First-principles data

compound; space group; system; theory; remark; result; lab value
Cs2KMoI6; Fm-3m, cubic; -; GGA-PBEsol; -; enthalpy of formation -1.13 eV per atom; -
CaBeSi2As4; I-4; -; PET-MAD-S 1.6 (machine-learned potential); -; "G_Hill 13.94 GPa; Young's modulus (Voigt–Reuss–Hill average) 38.74 GPa; stiffness matrix element C11 94.34 GPa; stiffness matrix element C12 49.39 GPa; stiffness matrix element C13 50.74 GPa; stiffness matrix element C33 58.18 GPa"; -
CdHg2S3; I-4m2, tetragonal; -; Stillinger-Weber (force field); -; bulk modulus 66 GPa; -
Ba2IrZnN; P4/mmm, tetragonal; -; rev-vdW-DF2; -; bulk modulus 62 GPa; -
MnPtNi2; P4/mmm, tetragonal; -; SevenNet-0 (machine-learned potential); -; volume per atom 12.5 Å³/atom; -
MgMnSe2; Cm; -; r²SCAN; not the ground state; volume per atom 26.0 Å³/atom; -
ScGe2SbSe2S3; Cm, monoclinic; -; HSE12+SOC; -; calculated band gap 1.36 eV; -
V4NiGaC2; P-6m2, hexagonal; -; HSE06; without LO-TO splitting; maximum zone-center phonon frequency (no LO-TO splitting) 713 cm⁻¹; -
BaSr4Ca; P4/mmm, tetragonal; -; r²SCAN; -; "N(E) within ~0.2 eV of EF 1.264 states/eV per atom; G_Hill 5.52 GPa; Young's modulus (Voigt–Reuss–Hill average) 14.28 GPa; stiffness matrix element C11 13.94 GPa; stiffness matrix element C12 12.61 GPa; stiffness matrix element C13 8.88 GPa"; -
YScAg4; C2/m, monoclinic; +1% (010) biaxial strain; GGA-PBEsol; -; "N(E) within ~0.2 eV of EF 0.411 states/eV per atom; E(ε) − E(0) 1.275 meV/atom; mean biaxial stress (tension positive) 1.104 GPa"; -
K2PdF3Br; Amm2, orthorhombic; -; AM05; doubtful; direction-averaged hole mass mh (harmonic mean) 1.880 m0; -
MgScNO; Pmma, orthorhombic; -; r²SCAN; -; "min. optical phonon freq. at Γ (imag. as negative) 130.2 cm⁻¹; orientationally averaged electronic relative permittivity εr,∞ 4.595; static refractive index n(0) averaged over directions 2.143"; -
Na2LiRhH6; P-3m1, trigonal; (0001) biaxial strain, ε∥ = +1.6%, ε⊥ = 0; RS-DDH; -; calculated band gap 5.51 eV; -
dimagnesium silicate; I-42d, tetragonal; under an applied pressure of 6 GPa; LDA; -; volume per atom 10.0 Å³/atom; Mg2SiO4 (Pnma) at ambient pressure: volume 10.37 Å³/atom (295 K, diffraction)
MnFePtGa; F-43m, cubic; -; TM; -; enthalpy of formation -0.34 eV per atom; -
PtLiAgSb; F-43m, cubic; at the lattice parameters of PtPdAgSb; GGA-PBEsol; -; min. optical phonon freq. at Γ (imag. as negative) 103.5 cm⁻¹; -